First-principles data

When Pb3Sn3SeS5 [Cm] ((100) biaxial strain, ε = -1.5%) is calculated with vdW-DF3-opt1, the theoretical lowest direct band-gap energy E_dir is 0.928 eV. When L12 Fe3Ga ([001]–[110] shear strain: +1.5%) is calculated with PBEsol+DMFT, the maximum long-time d-shell magnetic moment in the paramagnetic phase is 1.790 Bohr magnetons and the largest instantaneous d-shell moment m_inst is 2.329 Bohr magnetons. We ran DFT (PBEsol) on Heusler MnCo2Sn ([110] axis strained uniaxially by +1.5%) and found that its cell volume per atom is 12.9 Å^3/atom. In the lab, unstrained MnCo2Sn (Fm-3m) shows a volume of 13.57 Å³/atom (diffraction). We ran HSE06 hybrid DFT on Sr3In2O6 [I4/mmm] and found that its E_f is -2.25 eV per atom. We ran MACE-MPA-0 (machine-learned potential) on yttrium indium tantalum oxide (Y2InTaO7) [Ama2] and found that its bulk modulus K is 131 GPa. We ran LDA+U on barium indium iron fluoride (BaInFeF6) [P3m1] and found that its highest spin magnetic moment among all atomic sites is 4.256 Bohr magnetons. When Ta2Pt intermetallic [P4/nmm] is calculated with r2SCAN+SOC, the near-Fermi-level density of states (DOS, window half-width ≈ 0.4 eV) is 0.752 states/eV per atom. When Al4PAs3 [R3m] is calculated with r2SCAN meta-GGA, the E_f is -0.65 eV per atom. When Cd4SSe3 [R3m] is calculated with HSEsol, the theoretical lowest direct band-gap energy E_dir is 1.400 eV. When osmium antimonide (OsSb4) [C222_1] is calculated with HSE06 hybrid DFT, the theoretical lowest direct band-gap energy E_dir is 1.149 eV. We ran PET-OMat-S (machine-learned potential) on NbMo4 intermetallic [R-3m] and found that its lowest optical phonon frequency at Γ (imaginary shown as negative) is 197.7 cm^-1. When rubidium gold bromide (Rb3AuBr2) [I4/mmm] is calculated with DFT (PBEsol), the lowest optical phonon frequency at Γ (imaginary shown as negative) is 20.03 cm^-1, the mean electronic dielectric constant ε_∞ is 2.993, the orientationally averaged refractive index in the long-wavelength limit is 1.730 and the refractive index difference n_e − n_o is -0.033. When rubidium hexachlorozirconate [R-3] is calculated with rVV10, the E_f is -2.20 eV per atom. When CaAg2In intermetallic [Fm-3m] is calculated with DFT (PBEsol), the cell volume per atom is 20.8 Å^3/atom. When tungsten [Pm-3n] (ε_biax = +1.5% in the (001) plane, all other strains zero) is calculated with DFT (PBEsol) (remark: without LO-TO splitting), the highest Γ-point phonon frequency is 245 cm^-1. We ran DFT (PBEsol) on IrSiGe [Pmn21] and found that its θ_D from elastic constants is 362.2 K. We ran r2SCAN meta-GGA on LiMg2NS [P4/mmm] and found that its mass per unit volume is 2.533 g/cm3, its average nearest-neighbor distance is 2.180 Å, its unit cell dimension a is 4.112 Å, its c-axis length is 3.940 Å and its average nearest-neighbor distance at the 2-coordinate Mg site is 2.056 Å. We ran PET-OMat-S (machine-learned potential) on indium nickel telluride (In2Ni2Te) [P-6m2] and found that its bulk modulus K is 77 GPa. We ran PET-MAD-S 1.6 (machine-learned potential) on indium aluminum gallium sulfide (In2AlGaS6) [P1] and found that its cell volume per atom is 24.1 Å^3/atom. We ran r2SCAN meta-GGA on Sr2Cr3As2O2 [I-4m2] (at p = 12 GPa) and found that its unit cell dimension a is 3.960 Å, its c-axis length is 17.24 Å, its mass per unit volume is 6.304 g/cm3, its average nearest-neighbor distance is 2.323 Å, its shortest Cr–X distance (X in the first shell) is 1.980 Å and its longest Cr bond length in the first coordination shell is 2.479 Å. When La3Ga2 intermetallic [I4/mmm] is calculated with r2SCAN meta-GGA (remark: without LO-TO splitting), the highest Γ-point phonon frequency is 126 cm^-1. We ran HSE06 hybrid DFT on NaLiH4O2BrI [Pm] (at p = 2 GPa) and found that its theoretical lowest direct band-gap energy E_dir is 5.096 eV. We ran rev-vdW-DF2 on Zr4FePd [P4/mmm] and found that its near-Fermi-level density of states (DOS, window half-width ≈ 0.2 eV) is 1.040 states/eV per atom, its spin polarization P close to the Fermi level is -2.37 % and its highest spin magnetic moment among all atomic sites is 0.878 Bohr magnetons. When Al2ZnGeO6 [R3] is calculated with HISS+SOC, the lowest optical phonon frequency at Γ (imaginary shown as negative) is 142.3 cm^-1. When titanium zirconium germanide (TiZrGe) [P4/nmm] (at the lattice parameters of TiVGe) is calculated with r2SCAN meta-GGA, the phonon contribution to the basal-plane electrical resistivity at 300 K is 25.91 μΩ-cm, the ρ_ph(300 K) along c is 24.80 μΩ-cm, the λ_e-ph is 0.405 and the mean free path of electrons at 300 K is 6.343 nm. We ran DFT-LDA on potassium gallium hydride (K2GaH5) [P4/mmm] (remark: without LO-TO splitting) and found that its highest Γ-point phonon frequency is 1483 cm^-1. We ran HSE06 hybrid DFT on TaCu5 [P4/mmm] and found that its lowest optical phonon frequency at Γ (imaginary shown as negative) is 84.77 cm^-1. When NiCoS2 [P-4m2] (+1% uniaxial strain along [100]) is calculated with rVV10, the theoretical energy band gap is 0.00 eV. We ran DFT (PBEsol) on CsAlS2 [C2/c] and found that its CBM effective mass is 0.32 mₑ. We ran r2SCAN meta-GGA on tantalum aluminum gallium boride (Ta4AlGa3B4) [Cm] and found that its near-Fermi-level density of states (DOS, window half-width ≈ 0.4 eV) is 0.318 states/eV per atom, its highest zone-center phonon frequency of the computed cell is 850.1 cm^-1 and its energy of mixing ΔE_mix (reference states: TaAlB and TaGaB, both in space group Cmcm) is -0.974 meV atom⁻¹. We ran HISS on cesium magnesium hydride (Cs2MgH4) [I4/mmm] (ε_biax = +2.4% in the (100) plane, all other strains zero) and found that its theoretical lowest direct band-gap energy E_dir is 4.574 eV. We ran DFT (PBEsol) on RbTl2InBr4 [P2/m] and found that its E_f is -1.08 eV per atom.